Calculated properties

Task: estimate the revTPSS result for orthorhombic ordered ZnS0.5Se0.5 [Pmn21].
Answer: computed widest gap near the Fermi level 1.612 eV and computed gap between filled and empty levels 1.612 eV

Q: What does GGA-PBEsol give for the (11-20) surface of CdZnTe2 [P3m1] (9.0 Å film)?
A: The ionization energy is 5.43 eV.

Q: What does r²SCAN give for the (010) surface of W2MoGe2Si4 [Imm2] (19.6 Å film) (remark: doubtful: it includes the strain energy of another functional's geometry)?
A: The surface energy is 2.38 J/m2.

Q: What does GGA-PBE give for the (1 1 0) facet of B2 CoHf (8.9 Å film)?
A: The mean distance to the nearest neighbour is 2.598 Å, the distance between the film's outermost nuclei is 6.710 Å and the shortest distance between two atoms is 2.520 Å.

Task: estimate the GGA-PBE result for orthorhombic ordered Sn0.5Si0.5O2 [Cmmm].
Answer: mean electron mass 0.27 m_e

Q: What does PET-OMat-S (machine-learned potential) give for orthorhombic Sn4Pd [Ccce]?
A: The volume is 24.9 Å³/atom.
Measurements on it find a volume of 23.55 Å³/atom (diffraction).

Q: What does GGA-PBEsol give for the (0 0 1) facet of magnesium oxide (4.2 Å film)?
A: The mean distance to the nearest neighbour is 2.106 Å, the distance between the film's outermost nuclei is 2.167 Å and the shortest distance between two atoms is 2.106 Å.

Task: estimate the r²SCAN result for the (110) surface of δ-TiH2 [Fm-3m] (10.8 Å film).
Answer: surface energy 1.72 J/m2

Task: estimate the GGA-PBE result for a neutral Mo-on-Al antisite in A15 Mo3Al [Pm-3n] (32-atom cell).
Answer: mean outward shift of the defect site's first shell of neighbours 0.012 Å and largest shift of a host atom 0.020 Å

Q: What does MACE-MPA-0 (machine-learned potential) give for rhombohedral AlBiLa2O6 [R-3]?
A: The bulk modulus is 129 GPa.

Q: What does GGA-PBEsol give for the (1 0 0) facet of orthorhombic Si2CN4 [Aea2] (13.8 Å film)?
A: The ionization energy is 6.62 eV.

Q: What does GGA-PBEsol give for the point defect Ge(Si) (next to 2 Si, 4 Ti and 3 Zr) in orthorhombic ordered Zr0.5Ti0.5Si [Pmn21] (12.5% Ge)?
A: The lattice constant a is 3.717 Å, the lattice constant b is 6.710 Å, the lattice constant c is 5.151 Å, the mean distance from the doped site to its 9 nearest neighbours is 2.668 Å and the change in volume per atom is 0.826 %.